| Compound | Space group | System | Theory | Theoretical band gap [eV] | observed |
|---|---|---|---|---|---|
| Ir5LiAl4 | P4/mmm | in the Ir5ZnAl4 lattice | LAK | 0.00 | - |
| CdHgTe2 | P-4m2 | at 8 GPa | HSE06 | 1.07 | - |
| YNi2B2C | I4/mmm | - | HSE06 | 0.00 | band gap 0 eV (a metal, no gap) |
| Ca2LaNbO6 | R3 | under biaxial strain of +1% in the (0001) plane | LDA | 3.77 | - |
| CdSrMgMoO6 | F-43m | - | r2SCANh | 1.74 | - |
| Ti2MoAl5 | Pmmm | - | HSE12s | 0.00 | - |
| AlBP2 | R3m | [1-100]–[0001] shear strain: +1.2% | r2SCAN | 0.80 | - |
| K3TeO3F3 | R3 | - | LDA | 2.68 | - |
| MgAgCl3 | R-3 | +3% biaxial strain in the (0001) plane | HSE06 | 4.67 | - |
| BaNiSn3 | I4mm | under biaxial strain of -1% in the (001) plane | SG4 | 0.00 | - |
| Pt2CdB | P-3m1 | - | HSE06 | 0.00 | - |
| Lu3GaC | Pm-3m | - | PBEsol+SOC | 0.00 | - |